Q: What does PET-MAD-S 1.6 (machine-learned potential) give for monoclinic LiBO2 (-1% biaxial strain in the (001) plane)?
A: The volume per atom is 9.2 Å³ per atom.
Experiment gives unstrained LiBO2 (P21/c) a volume of 9.26 Å³/atom (diffraction).